According to DFT-HSE06, trigonal GeAsTe4I3 (No. 156) has a computed least direct gap of 1.18 eV.
Measurements on WO2Cl2 (Cc) find a band gap of 2.8 eV (UV-vis diffuse reflectance). Measurements on WO2Cl2 (orthorhombic) find a density of 4.67 g/cm³ (298 K). According to HSE06+D3, monoclinic WO2Cl2 (No. 9) has a computed least direct gap of 3.38 eV and a density of 4.71 g/cm³.
At the DFT-r2SCAN level, rhombohedral CuNbN2 (No. 166) shows a computed least direct gap of 0.78 eV.
In the lab, GeS (Pnma) shows a smallest direct gap of 1.7 eV (single crystal, 20 K, photoreflectance). At the r2SCAN+D4 level, monoclinic GeS (No. 12) shows a computed least direct gap of 1.53 eV.
At the DFT-HSE06 level, monoclinic RbAg3TeSe (No. 12) shows a computed least direct gap of 0.76 eV.
At the DFT-HSE06 level, hexagonal KNaReH9 (No. 189) shows a computed least direct gap of 6.52 eV.
At the DFT-HSE06 level, BaUO2F4 (P-1) shows a computed least direct gap of 4.99 eV.
According to DFT-HSE06, rhombohedral KNa4LiBi2 (No. 166) has a computed least direct gap of 0.43 eV.